DFT results

Th<sub>4</sub>Pa<sub>3</sub>Rh<sub>3</sub> in #186 by r2SCAN meta-GGA (remark: the magnetic order is undecided) -> net magnetic moment 0.08 μB/atom
CsNb2I7 in Fdd2 by r²SCAN+rVV10 -> net magnetic moment 0.00 μB/atom
Zr<sub>5</sub>Sb<sub>3</sub> in #193 by r²SCAN+rVV10 -> net magnetic moment 0.16 μB/atom
HgPdF<sub>6</sub> in #148 by HSE06 hybrid DFT -> calculated band gap 3.67 eV
LiLa<sub>2</sub>MnO<sub>6</sub> in #14 by r²SCAN+U -> largest atomic moment 2.52 μB, magnetisation 0.20 T, size of the spin polarisation at Fermi level 100 %, lead of parallel spins over the best other order 26 meV per magnetic atom
LiOH in #129 by DFT (PBE) -> volume 9.8 Å³/atom; vs measured: volume 9.08 Å³/atom (diffraction)
Sc<sub>2</sub>Au<sub>2</sub>Pb in #127 by r2SCAN meta-GGA -> volume 21.0 Å³/atom
SrHfO<sub>3</sub> in #62 by DFT (PBE) -> density 7.48 g/cm³, energy above competing phases -45 meV/atom, cohesive energy 6.81 eV/atom; vs measured: density 7.6 g/cm³ (orthorhombic perovskite)